First-principles data

NaBa4Sb3O in I4/mcm was studied in HSEsol, where its computed band gap equals 1.12 eV.
Fe<sub>2</sub>PtNi in P4mm, no. 99 ([001] axis strained uniaxially by +2%) was studied in PBEsol, where its density of states within about 0.4 eV of the Fermi level equals 0.810 states/eV per atom, its spin polarisation near the Fermi level equals -41.85 %, its largest spin moment on one atom equals 2.744 μB, its energy relative to the unstrained cell equals 2.834 meV/atom and its uniaxial stress, positive in tension equals 4.085 GPa.
Within r2SCAN, CaIrO3 in Cmcm (at 16 GPa) (remark: doubtful) is found to have a density of states within about 0.2 eV of the Fermi level of 0.302 states/eV per atom and a largest spin moment on one atom of 0.602 μB.
Within PBEsol, La2NiSi3 in P-6m2 is found to have a density of states within about 0.2 eV of the Fermi level of 0.802 states/eV per atom.
Within MACE-MPA-0 (machine-learned potential), Mg<sub>2</sub>Ni<sub>3</sub>P in R-3m, no. 166 ([0001] axis strained uniaxially by +1.5%) is found to have an energy relative to the unstrained cell of 1.970 meV/atom and a uniaxial stress, positive in tension of 3.226 GPa.
Au<sub>8</sub>O<sub>3</sub>S in P-42m, no. 111 was studied in PBEsol, where its computed band gap equals 0.42 eV.
Within TPSS, 2H delafossite CuAlO<sub>2</sub> (remark: doubtful: it includes the strain energy of another functional's geometry) is found to have an energy relative to the R3m structure of -456.9 meV/atom.
Within PBE, a freestanding sheet of ScTeCl (+3% in-plane biaxial strain) (remark: doubtful) is found to have an electron affinity of 3.82 eV.
ZrCoBi in F-43m, no. 216 ((110) plane strained biaxially by +4.5%) was studied in CHGNet 0.3.0 (machine-learned potential), where its volume equals 20.7 Å³/atom.
K<sub>3</sub>GaSe<sub>3</sub> in P2<sub>1</sub>/c, no. 14 (-4.5% biaxial strain parallel to (010), zero out-of-plane strain) was studied in MACE-MPA-0+D3(BJ) (machine-learned potential), where its energy relative to the unstrained cell equals 25.64 meV/atom and its mean in-plane stress, positive in tension equals -3.433 GPa.
A freestanding sheet of LiBiBr<sub>4</sub> (-0.5% in-plane biaxial strain) was studied in LDA+SOC (remark: doubtful), where its hole mass (harmonic mean over directions) equals 1.267 m_e.
Within r2SCAN+D3(BJ), Al2Ga6Te3Se3S2 in Pm (at 6 GPa) is found to have an electron effective mass of 0.49 m_e.
Within r2SCAN, CoPtNi<sub>2</sub>Si<sub>4</sub> in Pm, no. 6 is found to have a shortest distance from Si to its first shell of neighbours of 2.219 Å and a longest distance from Si to its first shell of neighbours of 2.607 Å.
Within PET-OMat-S (machine-learned potential), BaSb<sub>2</sub> in Pa-3, no. 205 (remark: without LO-TO splitting) is found to have a highest zone-center phonon of 204 cm-1.
Within GW (G0W0@PBE), Ga<sub>2</sub>AlSb<sub>3</sub> in P3m1, no. 156 is found to have a computed smallest direct gap of 0.848 eV.
Na<sub>3</sub>AsP<sub>2</sub>H<sub>18</sub> in P-3m1, no. 164 ((10-10) plane strained biaxially by +1.5%) was studied in PBE, where its volume equals 9.4 Å³/atom.
Ni2GeSi in P21/m was studied in RPBE, where its density of states at the Fermi level equals 0.268 states/eV per atom.
In<sub>4</sub>Cl<sub>3</sub>Br in P4/mmm, no. 123 was studied in PBEsol, where its density equals 5.022 g/cm³, its mean distance to the nearest neighbour equals 3.248 Å, its lattice constant a equals 3.768 Å, its lattice constant c equals 15.03 Å and its mean distance from the In site to its first shell of neighbours equals 3.406 Å.
Within PET-OMat-S (machine-learned potential), Ru<sub>5</sub>Cu<sub>2</sub>Al<sub>7</sub> in P4/mmm, no. 123 is found to have a formation energy of -0.57 eV/atom.
Within RPBE, MgGeN2 in P21/c (-1% biaxial strain in the (010) plane) is found to have a computed band gap of 2.19 eV. Measurements on MgGeN2 (Pna21) find a band gap of 4.28 eV (film, optical transmittance).
Within revPBE, PdCoPt<sub>3</sub>Ni<sub>3</sub> in P-4m2, no. 115 is found to have a volume of 13.6 Å³/atom.
Within MACE-MPA-0+D3(BJ) (machine-learned potential), In<sub>2</sub>SeS in P3m1, no. 156 is found to have a formation energy of -0.55 eV/atom.
Ge4S3Se5 in C2 (+1% biaxial strain in the (001) plane) was studied in LDA, where its computed smallest direct gap equals 1.665 eV.
Within PBE, PbBaZr2O6 in P4/mmm (+2% uniaxial strain along [100]) is found to have a volume of 15.1 Å³/atom.
CsGaO<sub>2</sub> in Fd-3m, no. 227 (at 15 GPa) was studied in PBEsol, where its volume equals 16.3 Å³/atom.
GaN in P6<sub>3</sub>/mmc, no. 194 was studied in GFN1-xTB (tight binding), where its energy relative to the wurtzite structure equals 430.3 meV/atom.
Sr<sub>2</sub>HfTiO<sub>6</sub> in P4/mmm, no. 123 (P4/mmm ordering, 33% unlike pairs) was studied in PBE, where its density equals 6.230 g/cm³ and its mean distance to the nearest neighbour equals 2.153 Å.
SnSi<sub>3</sub> in R3m, no. 160 was studied in HSE06@PBE (remark: doubtful: the step to a band edge, which was taken from another method's bands, may not hold here), where its computed band gap equals 0.65 eV.
Within AM05, B1 TaC is found to have a bulk modulus of 351 GPa. Experiment gives it a bulk modulus of 344 GPa (room-temperature experiment of Brown et al. 1966).
La3Sc in Imm2 was studied in BLYP (remark: doubtful: the average over energy may be far from the value at the Fermi level itself, and can even change the other way), where its density of states within about 0.2 eV of the Fermi level equals 1.889 states/eV per atom.
Within PBE, B-Ta<sub>2</sub>O<sub>5</sub> is found to have a formation energy of -2.80 eV/atom. In the lab, Ta2O5 (phase not stated) shows a formation enthalpy of -2050 kJ/mol (298 K).
Within r2SCAN+rVV10, Ge<sub>2</sub>SbInTe<sub>5</sub> in P3m1, no. 156 ((0001) plane strained biaxially by -1.2%) is found to have a lattice constant a of 4.188 Å, a lattice constant c of 34.69 Å, a density of 6.430 g/cm³, a mean distance to the nearest neighbour of 2.900 Å, a shortest distance from Sb to its first shell of neighbours of 2.964 Å and a longest distance from Sb to its first shell of neighbours of 3.203 Å. Measurements on unstrained Ge2SbInTe5 (trigonal, P-3m1) find a density of 6.4356 g/cm³ (X-ray density from lattice parameters).